Compound; Space group; Case; Theory; Result; experiment
Ag1 Li2 Sb1; Cmcm, orthorhombic; under biaxial strain of +1.6% in the (001) plane; PET-MAD-S 1.6 (machine-learned potential); volume 21.2 Å³/atom; unstrained Ag1 Li2 Sb1 (F-43m): volume 17.83 Å³/atom (diffraction)
Mo2 Se7 Te1 W2; Pm, monoclinic; under biaxial strain of -2% in the (001) plane; PBE+D3(BJ); calculated energy band gap 0.77 eV; -
Al1 Cs2 Cu1 I6; Fm-3m, cubic; -; DFT (PBE); calculated energy band gap 0.00 eV; -
Hf1 N5 Ti2 Zr2; R-3m, rhombohedral; -; DFT (PBEsol); volume 10.7 Å³/atom; -